LAK run on A15 Cr3Ir finished: P-wave velocity = 5.04 km s⁻¹, speed of sound (shear) = 2.97 km s⁻¹, Θ_D = 406 K [measured: Debye temperature 449 K (calorimetric, specific heat)]
B3LYP run on Yb2Ni12P7 (P-6) finished: m_spin(Ni) = 0.00 μ_B
PBE0 run on tetragonal thallium lead telluride (Tl4PbTe3) (No. 140), on the r2SCAN+rVV10 structure finished: theoretical energy band gap = 0.9 eV [measured: band gap 0.19 eV (tetragonal, single crystal, ellipsometry / UV-vis diffuse reflectance)]
HSEsol run on rock-salt RbF (No. 225) (remark: of the electrons alone, at long wavelengths) finished: refractive index = 1.42, birefringence Δn = 0.000 [measured: refractive index 1.396 (at 589 nm, 298 K)]
vdW-DF2 run on L21 Ru2MnSi finished: a-axis lattice constant = 6.040 angstrom [measured: a = 5.887 Å (powder)]
r2SCAN+rVV10 with independent particles and r2SCAN+rVV10's gap run on zinc-blende CdTe, on the r2SCAN+rVV10 structure (remark: at long wavelengths) finished: refractive index = 2.79, birefringence Δn = 0.000 [measured: refractive index 2.75 (zincblende, at 1400 nm, 300 K)]
optB88-vdW run on monoclinic chromium phosphide (CrP4) (No. 15) finished: net spin moment = 0.0 μB per atom
vdW-DF2 run on iodargyrite (AgI) finished: a-axis lattice constant = 4.832 angstrom, unit-cell parameter c = 7.952 angstrom [measured: a = 4.58, c = 7.494 Å (wurtzite, 298 K)]